Simulation summary

We ran r²SCAN on double perovskite CaHe<sub>2</sub>ZrF<sub>6</sub> and found that its formation energy per atom is -3.3 eV/atom. When MnCo [Pm-3m, #221] (+3.6% (110) biaxial strain) is calculated with r²SCAN, the crystallographic density D<sub>x</sub> is 7.868 g/cm^3, the avg. NN distance r<sub>NN</sub> is 2.452 Å, the shortest Co–X distance (X in the first shell) is 2.452 Å, the maximum first-shell Co–neighbour separation r<sub>max</sub> is 2.549 Å and the ε<sub>⊥</sub> (normal to the (110) plane) is -2.358 %. We ran r²SCAN0 on Ti<sub>2</sub>PdPtGe<sub>2</sub> [P-4m2, #115] and found that its atomic volume is 17 A^3/atom. In experiments on In0.5Ga0.5P (alloy, F-43m), the band gap is 1.9 eV (295 K). When ordered In<sub>0.5</sub>Ga<sub>0.5</sub>P [P3m1, #156] is calculated with HSE06@PBE, the calculated min. direct gap is 1.403 eV. When CsCuSe [Cmcm, #63] is calculated with LDA, the m<sub>e</sub>* is 0.51 m_0. When L10 titanium aluminide is calculated with r²SCAN, the atomic volume is 16 A^3/atom. We ran PET-OMAD-S (machine-learned potential) on Y<sub>2</sub>S<sub>2</sub>Se [Immm, #71] (sheared by +2.25% between the [010] and [100] axes) (remark: without LO-TO splitting) and found that its top zone-centre optical mode is 301 cm-1. When GaCl<sub>2</sub>I [C2/m, #12] is calculated with r²SCAN+D3(BJ), the min. optical phonon freq. at Γ (imag. as negative) is 36.17 cm-1. We ran HSE06 on MgSn<sub>3</sub>Se<sub>4</sub> [Cmmm, #65] and found that its calculated electronic band gap is 0.0 eV. When Zn4HgO5 [I4/m] is calculated with MACE-MPA-0 (machine-learned potential) (remark: without LO-TO splitting), the top zone-centre optical mode is 492 cm-1. We ran r²SCAN on Li2GaBSe4 [I-4] and found that its calculated electronic band gap is 3.0 eV. We ran r²SCAN on TaRh [P4/mmm, #123] and found that its atomic volume is 16 A^3/atom.